First-principles data

Sr₆As₃ICl₂ in C2/m, no. 12 was studied in MACE-MPA-0 (machine-learned potential), where its volume equals 33.7 Å³/atom.
Within HSE06+D3(BJ), ZrHf2SSe5 in P3m1 is found to have a volume of 23.3 Å³/atom.
Within DFT (PBEsol), Sr₂Sn₂AsP in Pm, no. 6 is found to have a volume of 27.4 Å³/atom.
Within r2SCAN meta-GGA, SrCu2Te2 in Fmmm is found to have a volume of 24.4 Å³/atom.
BaCa₄Mg in P4/mmm, no. 123 was studied in HSE06 hybrid DFT (remark: doubtful: it relaxed to a cell whose proportions differ from the given one's by over 8%), where its volume equals 43.6 Å³/atom.
ZrNb2CN2 in Imm2 was studied in r²SCAN+rVV10, where its volume equals 11.4 Å³/atom.
Within DFT (PBEsol), KGeP in R3m, no. 160 is found to have a volume of 24.7 Å³/atom.
Within DFT (PBEsol), Li₃TaSSe₃ in R3m, no. 160 is found to have a volume of 29.2 Å³/atom.
B₄Al₂N₃P₃ in C222, no. 21 was studied in MACE-MPA-0 (machine-learned potential) (remark: doubtful: it relaxed to a cell whose proportions differ from the given one's by over 8%), where its volume equals 10.6 Å³/atom.
Within rev-vdW-DF2, ZrMoSe2Te2 in P-6m2 is found to have a volume of 24.1 Å³/atom.
Within HSE06 hybrid DFT, CrZrAs₂ in P3̄m1, no. 164 is found to have a volume of 18.8 Å³/atom.
In the lab, unstrained AgAlSe2 (I-42d) shows a volume of 23.83 Å³/atom (diffraction). chalcopyrite AgAlSe₂ (+2% uniaxial strain along [100]) was studied in r²SCAN+D4, where its volume equals 24.4 Å³/atom.